PET-OMat-S (machine-learned potential) run on Sc2ZnGa (Fm-3m) finished: volume per atom = 18.8 Å³/atom
PBEsol run on CsI2 (C2/m, monoclinic) finished: volume per atom = 54.1 Å³/atom
PET-MAD-S 1.6 (machine-learned potential) run on TiTa2Ru4Al (P4/mmm, tetragonal) finished: volume per atom = 15.0 Å³/atom
PBEsol run on Co3Ni2Ag (P-6m2) finished: volume per atom = 11.5 Å³/atom
PBEsol run on ScAg2Zn (Cmcm) finished: volume per atom = 17.2 Å³/atom
PBEsol run on GaIn3Sb2PAs (Pm) finished: volume per atom = 29.1 Å³/atom
PET-OMat-S (machine-learned potential) run on VAlO3 (P2_1/m, monoclinic) (remark: not the ground state) finished: volume per atom = 11.3 Å³/atom
SevenNet-l3i5 (machine-learned potential) run on Ta3AgAu (I4mm, tetragonal) finished: volume per atom = 18.3 Å³/atom
r2SCAN run on HfTi2MoN4 (P-3m1, trigonal) finished: volume per atom = 10.4 Å³/atom
r2SCAN run on Nb2MoGa2 (P4/mbm, tetragonal) finished: volume per atom = 16.2 Å³/atom
PBEsol run on Mg4Au3Ge (C2/m) finished: volume per atom = 17.6 Å³/atom
MACE-MPA-0 (machine-learned potential) run on YAlCO (R-3m, rhombohedral) finished: volume per atom = 13.6 Å³/atom
SevenNet-0 (machine-learned potential) run on Cu2MnSiS4 (I-42m, tetragonal) finished: volume per atom = 18.5 Å³/atom
r2SCAN run on Ta2V3Re6Si (Amm2, orthorhombic) finished: volume per atom = 14.6 Å³/atom
PET-OMat-S (machine-learned potential) run on Ga2SbP (Pmc21) finished: volume per atom = 25.2 Å³/atom
SevenNet-l3i5 (machine-learned potential) run on rutile vanadium dioxide (P4_2/mnm, tetragonal) finished: volume per atom = 10.3 Å³/atom; vs measured: volume = 9.77 Å³/atom (diffraction)
PBEsol run on Pd6Pt2ZnCd3 (I4mm, tetragonal) finished: volume per atom = 15.4 Å³/atom
HSE06 run on TiNb3Co4Cu2 (Amm2) finished: volume per atom = 13.6 Å³/atom
PBEsol run on Cr4Co3IrC2 (Cm, monoclinic) finished: volume per atom = 10.1 Å³/atom
PBEsol run on Cs2AgF4 (I4/mmm, tetragonal) finished: volume per atom = 20.3 Å³/atom; vs measured: volume = 21.27 Å³/atom (diffraction)
PBEsol run on Sc2IrNiPt2 (C2/m, monoclinic) finished: volume per atom = 15.8 Å³/atom
r2SCAN run on MgYPd5AsP (P4mm, tetragonal) finished: volume per atom = 16.4 Å³/atom
HSE06+D3 run on Zr2TiS4Se2 (Cm, monoclinic) finished: volume per atom = 22.9 Å³/atom
r2SCAN run on Ta3NbAs4Se4 (C2, monoclinic) finished: volume per atom = 19.0 Å³/atom